DFT results

We ran r²SCAN+D3(BJ) on 3R-TaS2 [R3m] (under uniaxial strain of +1% in the [1-100] direction) and found that its lattice parameter along the a axis is 3.343 Å, its c is 18.29 Å, its ρ is 6.941 g/cm3, its ⟨dNN⟩ is 2.466 Å, its min. S–1NN distance is 2.465 Å and its longest S–neighbour distance in the first coordination sphere is 2.477 Å. When unstrained TaS2 (3-layer polytype, R3m) is measured, a = 3.32, c = 17.94 Å (powder X-ray diffraction). When unstrained TaS2 (hexagonal, P63/mmc) is measured, the density is 6.86 g/cm³. We ran rev-vdW-DF2 on TiMnTe4 [P-3m1] ((0001)-plane biaxial strain: +1.5%) and found that its density of states N(E) averaged over approximately EF ± 0.2 eV is 0.633 states/eV per atom, its degree of spin polarisation around EF is -24.14 %, its max. atomic spin moment ms is 2.874 μ_B, its magnetocrystalline anisotropy energy (positive for an easy axis) is 0.346 meV/atom, its magnetocrystalline anisotropy energy density (positive for an easy axis) is 2.126 MJ/m³ and its local orbital moment on the most magnetic species is 0.076 μ_B.